DFT results

GeS, sheet by CHGNet 0.3.0 (machine-learned potential) (remark: without LO-TO splitting) => highest Γ-point phonon frequency 231 cm-1
LuY intermetallic (No. 166) by PBEsol => formation energy per atom 0.0 eV/atom
cubic double perovskite ScPb2TaO6 by PBE (remark: doubtful) => reciprocal of the direction-averaged inverse hole effective mass 0.763 m0
HfZrBi2Br2 (hafnium zirconium bismuth bromide), sheet by vdW-DF-cx (remark: doubtful: it includes the strain energy of another functional's geometry) => formation energy per atom -0.6 eV/atom
Ba2TiTaO6 (Fm-3m) by r2SCAN => density of states within about 0.2 eV of the Fermi energy 0.229 states/eV per atom
HS (P63mc) by rev-vdW-DF2 => density of states within about 0.2 eV of the Fermi energy 0.470 states/eV per atom, mean Fermi velocity ⟨vF⟩ 6.161 10⁵ m/s, total energy with respect to the P41212 structure 352.0 meV/atom
Mo2Rh3 intermetallic (No. 164) by vdW-DF-C09 (remark: doubtful: it includes the strain energy of another functional's geometry) => formation energy per atom 0.1 eV/atom
ZrSe2 (zirconium selenide) (No. 141) by r²SCAN+D3(BJ) => formation energy per atom -1.4 eV/atom
ZrPdAuIn intermetallic (No. 99) by LDA => density of states within about 0.2 eV of the Fermi energy 0.463 states/eV per atom, mean Fermi velocity ⟨vF⟩ 5.182 10⁵ m/s
Ca2CuO2Cl2 (No. 139) by PET-OMAD-S (machine-learned potential) => average volume per atom 16 A^3/atom [observed: volume = 15.99 Å³/atom (diffraction)]
LuAu2 intermetallic (No. 139) by WC => density of states within about 0.2 eV of the Fermi energy 0.329 states/eV per atom
A15 V3Si (Pm-3n), +1% biaxial strain in the (001) plane by PBE => density of states within about 0.2 eV of the Fermi energy 1.473 states/eV per atom, strain energy Es 1.068 meV/atom, average of the two in-plane principal stresses (tension taken as positive) 2.459 GPa
ScPO4 (No. 82) by PBE+D3(BJ)-ATM => GH 5.83 GPa, E_VRH 14.00 GPa, elastic stiffness coefficient c11 26.48 GPa, elastic stiffness coefficient c12 -11.98 GPa, elastic stiffness coefficient c13 4.74 GPa
ZrTiNbN3 (I4mm), +1% biaxial strain in the (001) plane by PBE => cell parameter a 3.168 Å, c lattice constant 13.27 Å, density ρ 6.832 g/cm³, mean distance to the closest neighbouring atom 2.146 Å, shortest Nb–X distance (X in the first shell) 2.129 Å, d_max from Nb to its first coordination shell 2.342 Å
cubic perovskite CaSnO3 (No. 221) by PBEsol => average volume per atom 13 A^3/atom [observed: volume = 10.97 Å³/atom (diffraction)]
Li2Sn2O5 (Ccc2) by PBE+D3(BJ) (remark: doubtful: it includes the strain energy of another functional's geometry) => formation energy per atom -1.6 eV/atom